According to HSE, wurtzite gallium antimonide(11-20) surface (10.8 Å thick layer) has a theoretical smallest direct gap of 1.687 eV. When GaSb (P63mc) is measured, the band gap is 0.84 eV (nanostructure, monochromated valence EELS onset).
At the PBE+D3(BJ) level, rhombohedral VCl3 (vanadium(III) chloride) [R-3] shows a volume of 22 Å³ per atom. Measurements on it find a volume of 22.62 Å³/atom (diffraction).